DFT results

[DFT-PBEsol] Na2Sn2O5 [C2/m]: bulk modulus = 46 GPa
[PET-MAD-S 1.6 (machine-learned potential)] ZrZnCuIn [F-43m]: bulk modulus = 98 GPa
[PET-OMat-S (machine-learned potential)] SrMgAu2Zn2 [P-3m1]: bulk modulus = 55 GPa
[DFT-PBEsol] TiVCo2Bi2 [P-4m2]: bulk modulus = 136 GPa
[SevenNet-0+D3(BJ) (machine-learned potential)] Al3GaPAs2Sb [P1]: bulk modulus = 72 GPa
[MACE-MPA-0 (machine-learned potential)] CdMg3ZnSTe4 [Cm]: bulk modulus = 40 GPa
[DFT-PBEsol] Sr2PdH4 [I4/mmm]: bulk modulus = 42 GPa
[PET-MAD-S 1.6+D3(BJ) (machine-learned potential)] ScVO4 (scandium vanadate) [Cmcm]: bulk modulus = 89 GPa; vs experiment: ScVO4 (zircon, I41/amd): bulk modulus 178 GPa (300 K, high-pressure powder XRD)
[DFT-PBEsol] In7N2P5 [R3m]: bulk modulus = 75 GPa
[PET-OMat-S+D3(BJ) (machine-learned potential)] CuHg2AlS4 [I-42m]: bulk modulus = 70 GPa
[DFT-PBEsol] Na5H4F [R-3m]: bulk modulus = 28 GPa
[DFT (LDA)] VMoIr6 [Fm-3m]: bulk modulus = 377 GPa
[DFT-PBEsol] NbNiCuAl [F-43m]: bulk modulus = 183 GPa
[DFT-PBEsol] NbSi2C3 [I-4m2]: bulk modulus = 206 GPa
[HSE12] Ca2ZnNSb [P4/mmm]: bulk modulus = 71 GPa
[DFT-PBEsol] SrMg2PtIn [I4mm]: bulk modulus = 50 GPa
[EAM (force field)] Fe2CoPd2Ni [P4mm]: bulk modulus = 169 GPa
[PET-OMat-S (machine-learned potential)] Sn3Ge2 [Imm2]: bulk modulus = 41 GPa
[DFT-PBEsol] NiWSe4 [P2/c]: bulk modulus = 104 GPa
[MACE-MPA-0 (machine-learned potential)] Ru3Ga [I4/mmm]: bulk modulus = 230 GPa
[PET-OMat-S (machine-learned potential)] YAs2P [Pm]: bulk modulus = 68 GPa
[DFT-PBEsol] TaNb2 [Cmcm]: bulk modulus = 191 GPa
[DFT-PBEsol] Cs2TiSe3 [Cmcm]: bulk modulus = 23 GPa
[DFT-PBEsol] MoAs2 (molybdenum diarsenide) [C2/m]: bulk modulus = 156 GPa
[SG4] InGa3Sb4 [P-43m]: bulk modulus = 49 GPa
[MACE-MPA-0 (machine-learned potential)] NbOsP [F-43m]: bulk modulus = 226 GPa
[rVV10] Zr2SnSSe5 [P3m1]: bulk modulus = 35 GPa
[vdW-DF] TaAgCu4 [F-43m]: bulk modulus = 140 GPa
[DFT-PBEsol] Ca2Ag [I4/mcm]: bulk modulus = 32 GPa
[SevenNet-l3i5 (machine-learned potential)] ZnHgSe2 [P3m1]: bulk modulus = 48 GPa
[PET-OMat-S (machine-learned potential)] MgZrAg [P4/nmm]: bulk modulus = 65 GPa
[PET-MAD-S 1.6 (machine-learned potential)] Na2Li4PSb [Pmm2]: bulk modulus = 24 GPa